## rock-salt scandium nitride in Fm-3m, no. 225, uniaxial [110] strain of -2.4%
DFT-r2SCAN results
remark: doubtful: the gap is so narrow that the bands may be crossed or inverted
theoretical VBM–CBM gap: 0.1 eV
measured: unstrained ScN (Fm-3m): band gap 0.9 eV

## SiC in Fm-3m, on the lattice of GeC
DFT-PBE results
theoretical VBM–CBM gap: 0.0 eV
measured: unstrained SiC (α (mainly 6H), P63mc): band gap 2.86 eV (298 K)

## SiO2 in P6222, +2% biaxial strain in the (10-10) plane
non-SCC DFTB (tight binding) results
volume: 13 A^3/atom
measured: unstrained SiO2 (P6222): volume 13.23 Å³/atom (diffraction)

## orthorhombic MnNiGe in Pnma, +3.6% uniaxial strain along [010]
optB88-vdW results
total magnetic moment per atom: 1.0 μB per atom

## Ag3CuAu2Sn2 in Pm
PET-OMat-S (machine-learned potential) results
volume: 19 A^3/atom

## rubidium hexafluorosilicate (Rb2SiF6) in Fm-3m, no. 225
HSE06@PBE results
theoretical VBM–CBM gap: 9.6 eV

## Zr3NbMo2N6 in Cm, -0.5% biaxial strain in the (010) plane
PET-MAD-S 1.6 (machine-learned potential) results
energy relative to the unstrained structure: 1.033 meV atom⁻¹
mean in-plane stress σ_∥ (positive = tensile): -2.761 GPa

## beta-tin nitride in P63/m, no. 176
DFT-PBEsol results
remark: doubtful: it includes the strain energy of another functional's geometry
E_form: 0.2 eV atom⁻¹

## Al4AsSb3 in Cmmm
DFT-r2SCAN results
a-axis length: 6.958 Å
unit-cell edge length b: 13.92 Å
unit-cell parameter c: 3.454 Å
ρ: 5.442 g/cc
average distance from each atom to its closest neighbor: 2.883 Å

## MgAuP in Pnma, no. 62
DFT-r2SCAN results
remark: doubtful: it includes the strain energy of another functional's geometry
E_form: -0.4 eV atom⁻¹

## MgCd2ZnSe4 in I-4, -2.4% biaxial strain in the (001) plane
PET-OMat-S (machine-learned potential) results
volume: 27 A^3/atom

## B3N2P in Imm2, no. 44
DFT (LDA) results
E_form: -0.8 eV atom⁻¹

## KEuHfNbO6 in F-43m, no. 216
SevenNet-0 (machine-learned potential) results
volume: 14 A^3/atom

## Pb4SnTe5 in I4/mmm, no. 139
DFT-PBEsol results
elastic Debye temperature θ_D: 192.6 K

## Hg2GaAlO4 in P-3m1, no. 164
DFT-PBE results
volume: 13 A^3/atom

## MgZnSe2 in P3m1
vdW-DF-cx results
lowest optical phonon frequency at Γ (imaginary shown as negative): 55.56 1/cm

## ordered Ga0.25Al0.75N in Cm, no. 8, under biaxial strain of +1% in the (001) plane
DFT-r2SCAN results
theoretical lowest direct bandgap: 3.951 eV
measured: Ga0.25Al0.75N (alloy, wurtzite, P63mc): band gap 5.25 eV (film, 300 K, deep-UV photoluminescence)

## PbScO3 in Pm-3m, no. 221
MACE-MPA-0 (machine-learned potential) results
B_0: 124 GPa

## PtS in P42/m
DFT-HSE06 results
theoretical VBM–CBM gap: 1.2 eV
measured: PtS (tetragonal, B17, P42/mmc): optical gap 0.8 eV (polycrystal)

## scandium monogermanide (ScGe) in Cmcm, no. 63, under biaxial strain of +1% in the (100) plane, other dimensions fixed
BLYP results
near-Fermi-level density of states (DOS, window half-width ≈ 0.2 eV): 0.538 states/eV per atom
average Fermi velocity: 4.072 10⁵ m/s

## CoZrNi2Si4 in Pm, no. 6, using the CoPtNi2Si4 cell parameters
DFT-PBEsol results
theoretical VBM–CBM gap: 0.0 eV

## NbCo2Ni in Pmm2, no. 25
PET-OMat-S (machine-learned potential) results
lowest optical phonon frequency at Γ (imaginary shown as negative): 123.0 1/cm

## Na3V6N11 in P4bm, -1% uniaxial strain along [100]
DFT-PBEsol results
volume: 14 A^3/atom

## SnSiS2Se2 in C2, no. 5, under biaxial strain of +4.5% in the (001) plane
CHGNet 0.3.0 (machine-learned potential) results
energy relative to the unstrained structure: 5.885 meV atom⁻¹
mean in-plane stress σ_∥ (positive = tensile): 0.760 GPa